According to HSE06 hybrid DFT, the Al1 Cs1 Te2 (001) surface (space group No. 15) (thickness t = 11.9 Å) has an avg. NN distance r_NN of 2.903 angstrom, a film thickness measured between the outermost atomic centers of 10.78 angstrom and a shortest interatomic distance of 2.438 angstrom.

At the r²SCAN+D3(BJ)-ATM level, a nanosheet of zirconium diselenide (space group No. 166) (3-layer-thick film) shows an electron affinity of 5.27 eV. Experiment gives ZrSe2 (P-3m1) an electron affinity of 5.02 eV ((001) face, photoemission threshold minus known band gap).

According to r2SCAN meta-GGA, Al2 Nb1 V1 (space group No. 123) has a N(E) within ~0.4 eV of E_F of 0.606 states/eV per atom.

According to vdW-DF3-opt2, the (100) surface of alpha-V2O5 (space group Pmmn) (5.3 Å film) has an electron affinity of 5.97 eV. In the lab, V2O5 (Pmmn) shows an electron affinity of 6.46 eV.

According to PBEsol+SOC, Al5 Ni1 Rh6 (space group No. 65) has a total magnetic moment per atom of 0.07 μB per atom.

According to HSE06 hybrid DFT, Cu1 La3 O6 (space group No. 10) has a computed energy band gap of 2.36 eV.

According to r2SCAN meta-GGA, the Al3 Ni1 Pt1 Ru1 (110) surface (space group No. 99) (thickness t = 6.4 Å) (remark: doubtful) has a N(E) within ~0.2 eV of E_F of 0.297 states/eV per atom.

At the r²SCAN+SOC level, the In4 Ir1 La1 (001) surface (space group No. 51) (thickness t = 22.3 Å) shows a computed energy band gap of 0.00 eV.

According to HSE12s, a (100) film of La3Pd (about 7 Å thick, with Y for the outermost La) has an electron work function of 2.99 eV.

According to r2SCAN meta-GGA, Cl2 Cu1 F1 K1 (space group No. 140) has a heat of formation of -1.65 eV/atom.

According to HSE06 hybrid DFT, CuZnGaSe3 (space group Cm) has a computed minimum direct band gap of 1.157 eV.

According to DFT (PBEsol), Pt-site Pd (PdPt) in Nb2 Pt1 Ti1 (space group No. 131) (substituted fraction x = 1/8) has a N(E) within ~0.4 eV of E_F of 0.896 states/eV per atom.

At the DFT (PBEsol) level, a neutral Ti vacancy (VTi) in Ba1 N2 Ti1 (space group No. 129) (supercell of 32 atoms) (remark: doubtful: the moment doesn't fit the electron count, so bands are partly filled on this k-mesh) shows a total spin moment per cell of 0.858 Bohr magnetons and a highest spin moment of any atom of 0.943 Bohr magnetons.

According to DFT (PBEsol), the (101) surface of Ta2Rh2In (space group I4/mmm) (9.3 Å film) has a N(E) within ~0.2 eV of E_F of 0.909 states/eV per atom.

At the SOGGA level, Sn-site Al (AlSn) in Cu1 Ni1 Sn4 (space group No. 123) (substituted fraction x = 1/16) shows a N(E) within ~0.4 eV of E_F of 0.398 states/eV per atom.

According to HSE06 hybrid DFT, the Al2 In1 Sb3 (010) surface (space group No. 9) (thickness t = 6.7 Å) has a computed energy band gap of 0.69 eV.